{"formula": "ZrWGe2Si2", "sg": "C2/m", "case": "at 2.5 GPa", "xc": "SCAN+rVV10", "calculated E_g [eV]": 0.0}
{"formula": "HfTi2Te6", "sg": "No. 162", "case": "(0001) in-plane biaxial strain of +2.4%", "xc": "LDA", "remark": "doubtful: the average over energy may be far from the value at the Fermi level itself, and can even change the other way", "mean density of states in a window of roughly ±0.2 eV centred on E_F [states/eV per atom]": 0.529}
{"formula": "HfZr2TaSe8", "sg": "No. 10", "case": "+1.6% axial strain in the [100] direction", "xc": "rev-vdW-DF2", "mean density of states in a window of roughly ±0.4 eV centred on E_F [states/eV per atom]": 0.320, "energy relative to the unstrained structure [meV/atom]": 2.055, "applied uniaxial stress (σ > 0 for tension) [GPa]": 1.737}
{"formula": "alpha-NiMoO4", "xc": "PBEsol", "electron effective mass [m_e]": 1.82}
{"formula": "Nb4CrB6", "sg": "No. 65", "xc": "MS0", "net spin moment [Bohr magnetons per atom]": 0.2}
{"formula": "VMo2NbO8", "sg": "P2/m", "case": "+1% biaxial strain in the (100) plane, other dimensions held", "xc": "PET-MAD-S 1.6 (machine-learned potential)", "energy relative to the unstrained structure [meV/atom]": 3.159, "avg. in-plane stress (+ = tension) [GPa]": 4.589}
{"formula": "Cr2Mn3Al", "sg": "No. 123", "case": "under biaxial strain of +1.5% in the (100) plane, other dimensions fixed", "xc": "r²SCAN", "average distance from each atom to its closest neighbor [Å]": 2.416, "shortest Mn nearest-neighbour distance [Å]": 2.364, "maximum distance from Mn to its first-shell neighbors [Å]": 2.849}
{"formula": "Ga5N2P2As", "sg": "No. 44", "xc": "GW (G0W0 from r2SCAN)", "calculated E_g [eV]": 1.4}
{"formula": "Cr2NiAu", "sg": "P4/mmm", "case": "+1.2% uniaxial strain along [110]", "xc": "rev-vdW-DF2", "mean density of states in a window of roughly ±0.4 eV centred on E_F [states/eV per atom]": 1.079, "largest local spin magnetic moment μ_spin [μ_B]": 2.146}
{"formula": "LaNi3PtAl6", "sg": "No. 38", "xc": "PBEsol", "E_f [eV/atom]": -0.7}
{"formula": "GaBN2", "sg": "No. 187", "case": "P = 4 GPa", "xc": "r2SCAN+D3(BJ)", "remark": "doubtful", "harmonic mean of the directional hole effective masses [m_e]": 0.514}
{"formula": "GeSi3C3", "sg": "No. 160", "case": "P = 5 GPa", "xc": "PBEsol", "calculated E_g [eV]": 0.0}
{"formula": "K2Sb2SSe3", "sg": "P1", "case": "at 4 GPa", "xc": "PBEsol", "average volume per atom [Å³/atom]": 25}
{"formula": "In3GaAl2N6", "sg": "No. 8", "xc": "DD-RSH-CAM", "calculated E_g [eV]": 2.1}
{"formula": "C20H14S2", "sg": "No. 14", "case": "P = 4 GPa", "measured": "C20H14S2 (P21/c) at ambient pressure: volume = 10.11 Å³/atom (93 K, diffraction)", "xc": "HSE06+D3", "average volume per atom [Å³/atom]": 8}
{"formula": "Sr3ZnO4", "sg": "No. 38", "xc": "r²SCAN", "remark": "doubtful", "harmonic mean of the directional hole effective masses [m_e]": 7.024}